revPBE+D3(BJ) predicts that a 2D sheet of InGaSeTe (space group R3m, No. 160) (layer count 1) (remark: doubtful) has an E<sub>vac</sub> − E<sub>CBM</sub> of 3.53 eV.

HSE gives a 2D sheet of Al<sub>3</sub>GaSe<sub>4</sub> (remark: doubtful) an E<sub>vac</sub> − E<sub>CBM</sub> of 3.47 eV.

r²SCAN gives a sheet of InSbSe3 (remark: doubtful) an E<sub>vac</sub> − E<sub>CBM</sub> of 5.05 eV.

PBE0@PBE gives In<sub>2</sub>AlP<sub>2</sub>As(11-20) (space group P3m1, No. 156) (thickness t = 4.2 Å) an E<sub>vac</sub> − E<sub>CBM</sub> of 3.02 eV.

HSE predicts that zinc-blende boron phosphide(110) (thickness t = 9.6 Å) has an E<sub>vac</sub> − E<sub>CBM</sub> of 4.82 eV.

LDA gives GeSiO<sub>4</sub>(110) (space group I4<sub>1</sub>md, No. 109) (thickness t = 6.5 Å) an E<sub>vac</sub> − E<sub>CBM</sub> of 5.85 eV.

r²SCAN predicts that InAlAsP(11-20) (space group P3m1, No. 156) (thickness t = 4.1 Å) has an E<sub>vac</sub> − E<sub>CBM</sub> of 3.56 eV.

GGA-PBE predicts that SnGeSi(110) (space group C2/m, No. 12) (slab thickness 7.9 Å, H-passivated) has an E<sub>vac</sub> − E<sub>CBM</sub> of 3.34 eV.

GGA-PBEsol predicts that GaBP<sub>2</sub>(11-20) (space group P3m1, No. 156) (thickness t = 7.0 Å) has an E<sub>vac</sub> − E<sub>CBM</sub> of 4.29 eV.

PBE+D3 predicts that 3C-gallium phosphide(110) (thickness t = 7.7 Å) has an E<sub>vac</sub> − E<sub>CBM</sub> of 4.12 eV. In experiments on it, the electron affinity is 3.45 eV (single crystal, (110) face, cleaved surface, approximate preliminary value, photoemission).

PBE+D3(BJ) gives a 2D sheet of HfSSe (space group P3m1, No. 156) (3 layers thick) an E<sub>vac</sub> − E<sub>CBM</sub> of 5.07 eV.

HSE06@PBE gives a (111) slab of vacancy-ordered double perovskite potassium hexabromoplatinate(IV) (space group Fm-3m, No. 225) (thickness t = 18.3 Å) an E<sub>vac</sub> − E<sub>CBM</sub> of 4.82 eV.

LDA predicts that a (010) film of LiBC5 (about 12 Å thick ({10-10} on the underlying hexagonal axes)) has an E<sub>vac</sub> − E<sub>CBM</sub> of 5.25 eV.

PW91 gives GaAlO<sub>3</sub>(11-20) (space group R-3, No. 148) (thickness t = 9.8 Å) an E<sub>vac</sub> − E<sub>CBM</sub> of 4.89 eV.

GGA-PBE predicts that a (0001) slab of quartz (silica) (space group P3<sub>2</sub>21, No. 154) (thickness t = 5.5 Å) has an E<sub>vac</sub> − E<sub>CBM</sub> of 4.59 eV. In the lab, SiO2 (amorphous) shows an electron affinity of 0.9 eV (298 K).

GGA-PBE predicts that the (010) surface of alpha-V2O5 (space group Pmmn) (11.5 Å film) has an E<sub>vac</sub> − E<sub>CBM</sub> of 5.40 eV. When V2O5 (Pmmn) is measured, the electron affinity is 6.46 eV.

r2SCAN+rVV10 predicts that NaLiAl<sub>2</sub>Se<sub>4</sub>(100) (space group C222<sub>1</sub>, No. 20) (thickness t = 9.1 Å) has an E<sub>vac</sub> − E<sub>CBM</sub> of 3.65 eV.

LDA gives a 2D sheet of thorium tritelluride (space group P2<sub>1</sub>/m, No. 11) (2 layers thick) an E<sub>vac</sub> − E<sub>CBM</sub> of 5.12 eV.

GGA-PBEsol gives the (010) surface of SnGeSTe (space group Cm) (8.4 Å film) an E<sub>vac</sub> − E<sub>CBM</sub> of 3.97 eV.

rSCAN predicts that rutile titanium dioxide(100) (space group P4<sub>2</sub>/mnm, No. 136) (thickness t = 11.5 Å) has an E<sub>vac</sub> − E<sub>CBM</sub> of 5.61 eV. In experiments on TiO2 (rutile, P42/mnm), the electron affinity is 3.9 eV (approximate).

PBE0@PBE gives α-cristobalite germanium dioxide(001) (thickness t = 9.0 Å) an E<sub>vac</sub> − E<sub>CBM</sub> of 5.08 eV.

GGA-PBE gives hexagonal cadmium sulfide(10-10) (thickness t = 7.2 Å) an E<sub>vac</sub> − E<sub>CBM</sub> of 4.24 eV. Experimentally, CdS (P63mc) has an electron affinity of 4.8 eV (single crystal, photoemission).

GGA-PBEsol gives Ga<sub>2</sub>AsCl(100) (space group Pmn2<sub>1</sub>, No. 31) (thickness t = 8.0 Å) an E<sub>vac</sub> − E<sub>CBM</sub> of 4.08 eV.

HSE predicts that the (001) surface of ZrTiO4 (space group P2/c) (12.7 Å film) has an E<sub>vac</sub> − E<sub>CBM</sub> of 3.27 eV.